First-principles data

Calculations on GaAl2As3 (P3m1) (+0.8% biaxial strain in the (11-20) plane) with DFT-LDA yield a V/N of 22.6 A^3/atom.
In the lab, unstrained Cu2O (Pn-3m) shows a volume of 12.96 Å³/atom (diffraction). With DFT (r2SCAN), we obtain for Cu2O (red copper oxide) (Pn-3m) (+3% biaxial strain in the (111) plane) a V/N of 12.9 A^3/atom.